Simulation summary

PBEsol run on intermetallic AgCu4CoSn2 (Pmm2), (010) in-plane biaxial strain of +2% finished: volume = 14.6 Å³ per atom
PBEsol run on Au4MnGa (Cmmm) finished: bulk modulus = 149 GPa
r²SCAN run on intermetallic Sc3CoIn (P63/mmc) finished: volume = 21.0 Å³ per atom
LDA run on epsilon-molybdic anhydride (remark: doubtful) finished: hole mass (harmonic mean over directions) = 1.712 m_e
HSE06+D3(BJ) run on C3H20N4O10 (Fmm2), at 2 GPa (remark: doubtful) finished: hole mass (harmonic mean over directions) = 4.802 m_e
r²SCAN+rVV10 run on NbSnS2Se2 (P-3m1) finished: density of states within about 0.2 eV of the Fermi level = 0.359 states/eV per atom
PBE0@PBE run on Ta2NbSbO10 (Pm), (010) in-plane biaxial strain of +4.5%, no out-of-plane cell relaxation finished: calculated smallest direct gap = 4.423 eV
HSE06 run on orthorhombic Ag3Sn finished: density of states within about 0.2 eV of the Fermi level = 0.224 states/eV per atom
TPSS run on intermetallic TaFe4Hg (F-43m), in the unit cell of TaFe4Zn finished: density of states within about 0.2 eV of the Fermi level = 0.695 states/eV per atom, spin polarisation near the Fermi level = 5.03 %, largest spin moment on one atom = 1.732 μB
r²SCAN run on ordered Hf0.5Zr0.5O2 (I41/amd) finished: volume = 10.8 Å³ per atom
PBEsol run on trilithium niobate (P2/c) finished: bulk modulus = 99 GPa
PBEsol run on intermetallic CaPdSn6 (P4/mmm) finished: density of states within about 0.2 eV of the Fermi level = 0.515 states/eV per atom
r²SCAN+SOC run on La2SbTe (Cmme) finished: density of states within about 0.4 eV of the Fermi level = 0.494 states/eV per atom
PBEsol run on Cs2CuAuCl2Br4 (I4/mmm) finished: calculated band gap = 0.54 eV
SevenNet-l3i5 (machine-learned potential) run on intermetallic Ir2Ag3 (R-3m) finished: lowest optical phonon at the zone centre (negative if imaginary) = 25.84 cm⁻¹
ωB97X run on 1T-hafnium(IV) selenide (P-3m1), shear strain of +2.25% between the [11-20] and [1-100] directions finished: calculated smallest direct gap = 6.352 eV [observed: unstrained HfSe2 (1T, P-3m1): smallest direct gap = 2.02 eV (reflectivity)]